r²SCAN+U run on V4HO5 (space group P2/c) finished: E_form = -2.06 eV/atom
r²SCAN run on Lu2MnPt2 (space group C2/c) finished: density = 13.26 g/cm3, cohesive energy (E_coh) = 5.68 eV/atom, density of states at the Fermi energy = 0.534 per eV per atom
r²SCAN run on LaTiAsO (space group P4/nmm) finished: cell volume per atom = 19.6 Å³ per atom
r²SCAN+rVV10 run on Ba3In2S5Cl2 (space group Imm2) finished: E_form = -1.88 eV/atom
r²SCAN run on SrLaRu4As4 (space group Cmmm) finished: density = 7.95 g/cm3, formation energy ΔE_cp relative to the most competing phases = 12 meV per atom, cohesive energy (E_coh) = 5.05 eV/atom, density of states at the Fermi energy = 0.44 per eV per atom
r²SCAN run on BiMg2AlO6 (space group R3) finished: bulk modulus = 172 GPa
HSE06+D3 run on FeCl2·2H2O (space group Immm) finished: cell volume per atom = 11.8 Å³ per atom [observed: FeH4Cl2O2 (C2/m): volume = 12.06 Å³/atom (diffraction)]
r²SCAN+rVV10 run on SrBiO2I (space group C2/m) finished: density = 6.64 g/cm3, cohesive energy (E_coh) = 4.38 eV/atom
TASK run on AgInGeS4 (space group I-4) finished: TASK-calculated energy separation between the lowest direct gap and the fundamental gap = 0.10 eV
r²SCAN+rVV10 run on Cs3HgCl5 (space group I4/mcm) finished: cell volume per atom = 34.5 Å³ per atom
r²SCAN+U+rVV10 run on ScCrF5 (space group P-1) finished: calculated min. direct gap = 3.02 eV
r²SCAN run on barium hydride nitride (space group R-3m) finished: E_form = -0.67 eV/atom